Ir2Ni (P-3m1) by GGA-PBE => volume 13.5 Å³/atom
GeHf4SnN8 (Pm, monoclinic) by PET-OMat-S+D3(BJ) (machine-learned potential) => formation energy -1.07 eV/atom
Ga5BP6 (P3m1, trigonal), Si dopant on a P site (Si_{P}) (site 3 of 6), 1-in-18 replacement by SevenNet-l3i5 (machine-learned potential) => substitution energy 1.38 eV
SnGe (P-3m1, trigonal), (10-10) face, 7.6 Å thick hydrogen-passivated film by GGA-PBE => distance between the film's outermost nuclei other than H 5.268 Å, shortest distance between two atoms other than H 2.489 Å
InAlS3 (Cm, monoclinic) by PBE+D3(BJ) => lattice constant a 6.302 Å, lattice constant b 3.676 Å, lattice constant c 8.937 Å, density 3.818 g/cm³, mean distance to the nearest neighbour 2.392 Å, β of the conventional cell 90.70 °
CuPt-ordered InAlP2 (R3m, rhombohedral), (11-20) face, 8.0 Å thin film by HSE06@PBE => calculated band gap 2.10 eV [experimental value: In0.5Al0.5P (zincblende random alloy, F-43m): smallest direct gap = 2.6 eV (film, low-temperature optical absorption)]
VSiC2 (P3m1), (11-20) surface, 7.8 Å film by PET-MAD-S 1.6 (machine-learned potential) => surface energy 2.42 J/m2
zinc blende TlBi, (110) face, 4.8 Å thin film by r²SCAN => ionization potential 4.38 eV
LaScTaNbO8 (Cm, monoclinic) by GGA-PBEsol => mean distance from Ta to its 6 nearest neighbours 1.989 Å, mean distance from Nb to its 6 nearest neighbours 1.990 Å
TaNb3S4Se4 (P3m1), neutral S interstitial, 36-atom cell, from the pure elements by r2SCAN+D3(BJ) => formation energy 1.71 eV
1T-TiSe2 (P-3m1), sheet, 1 layer by r2SCAN+rVV10 => density of states within about 0.2 eV of the Fermi level 0.222 states/eV per atom
B1 ZrC, (110) face, 8.3 Å thin film by GGA-PBEsol => surface energy 3.53 J/m2 [experimental value: ZrC (Fm-3m): mean surface energy = 0.9 J/m²]
PtSn4 (Ccce, orthorhombic) by GGA-PBE => density of states within about 0.2 eV of the Fermi level 0.360 states/eV per atom
MnZn3S4 (Pm-3m, cubic) by PET-OMat-S (machine-learned potential) => shear modulus (Hill average) 39.65 GPa, Young's modulus (Hill average) 102.4 GPa, highest zone-centre vibration of the computed cell 259.4 cm⁻¹, energy of mixing from MnS and ZnS in the Fm-3m structure -10.18 meV/atom, Poisson's ratio (Hill average) 0.291, longitudinal speed of sound in a polycrystal 5.351 km/s
InGa2AlO6 (Cm, monoclinic) by GGA-PBE => electron effective mass 0.26 m_e
MnS (Fm-3m), neutral S vacancy, 32-atom cell, S-rich by PET-OMat-S (machine-learned potential) => formation energy 2.72 eV
Sn6Ge3Pb2Si (C2, monoclinic) by GGA-PBEsol (remark: doubtful: it includes the strain energy of another functional's geometry) => formation energy 0.14 eV/atom
TaNbC2 (P-6m2, hexagonal), O dopant on a C site (O_{C}) (next to 3 Nb and 2 Ta), 1-in-16 replacement by GGA-PBE => substitution energy -1.99 eV
Mg2CdSe2S (Cmc21, orthorhombic) by GLLB-SC => hole mass (harmonic mean over directions) 0.650 m_e
NbW3Se2S2Te4 (Pm, monoclinic) by PBE+D3(BJ) => volume 21.7 Å³/atom
Ga2AsSb (P3m1, trigonal), (11-20) face, 6.2 Å thin film by r²SCAN => surface energy 0.53 J/m2
α-LiBi by GGA-PBE (remark: doubtful: it includes the strain energy of another functional's geometry) => formation energy -0.37 eV/atom
wurtzite ZnS (P63mc, hexagonal), (10-10) face, 16.4 Å thin film by PBE+D3 => ionization potential 5.94 eV [experimental value: ZnS (phase not stated): ionisation energy = 7.5 eV]
In2PSb (P3m1), Cd substituting for In (next to 1 P and 3 Sb), 1 in 18 by GGA-PBEsol => lattice constant a 4.339 Å, lattice constant c 7.271 Å, mean distance from the doped site to its 4 nearest neighbours 2.681 Å, change in volume per atom -0.549 %
InGaS2 (R3m), sheet, 2 layers by PBE+D3(BJ) => cleavage energy 0.30 J/m2
niccolite (NiAs), (10-10) face, 6.2 Å thin film by GGA-PBEsol => density of states within about 0.2 eV of the Fermi level 0.818 states/eV per atom
Al2B2N3P (Cm, monoclinic), (010) face, 6.7 Å thin film by r²SCAN => calculated smallest direct gap 2.076 eV
Cu2NiSn (Pmn21, orthorhombic), (100) face, 8.5 Å thin film by GGA-PBEsol => mean distance to the nearest neighbour 2.551 Å, distance between the film's outermost nuclei 6.823 Å, shortest distance between two atoms 2.511 Å
CdHg5Te6 (P31m, trigonal), neutral Cd on the Te site (Cd_{Te}) (site 2 of 3), 36 atoms per supercell by rSCAN => calculated widest gap near the Fermi level 0.384 eV, calculated gap between filled and empty levels 0.077 eV
GeSi2N4 (Cc, monoclinic), neutral N monovacancy (V_{N}) (site 3 of 4), 28 atoms per supercell by GGA-PBE => mean outward shift of the defect site's first shell of neighbours -0.067 Å, largest shift of a host atom 0.343 Å
MnCo3Si4 (R3) by GGA-PBEsol => lattice constant a 6.248 Å, lattice constant c 7.638 Å, density 6.637 g/cm³, mean distance to the nearest neighbour 2.282 Å, mean distance from Mn to its 13 nearest neighbours 2.529 Å
Hf4CN3 (Pm-3m, cubic), S dopant on a C site (S_{C}), 1-in-4 replacement by r²SCAN => density of states within about 0.4 eV of the Fermi level 0.290 states/eV per atom